Computed values

According to hybrid DFT (HSE06), tellurium dioxide (TeO₂) (P3₁21) has a volume of 16.1 Å³ per atom. Experiment gives TeO2 (P41212) a volume of 14.70 Å³/atom (diffraction).

According to r²SCAN+U, PbVO3 (Pnma) has a bulk modulus of 35 GPa.

At the optB86b-vdW level, trifluorosulfonium tetrafluoroborate ((SF₃)(BF₄)) (Pnma) shows a calculated band gap of 5.21 eV.

According to hybrid DFT (HSE06), Ru₂HfSi (Fm3̄m) has a calculated least direct gap of 0.91 eV.

At the HSE06+D3 level, ThOI2 (P63/mmc) shows a calculated band gap of 2.30 eV.

According to hybrid DFT (HSE06), SrTa2O6 (C2/m) has a net moment of 0.00 μB per atom.

According to DFT (r2SCAN), the (211) facet of Zr₆RuOs₂ (I4/mcm) has a surface energy of 2.05 J/m².

At the hybrid DFT (HSE06) level, Bi₂SnS₄ (R3̄m) shows a calculated band gap of 1.12 eV. Experimentally, Bi2SnS4 (hexagonal) has a band gap of 0.54 eV.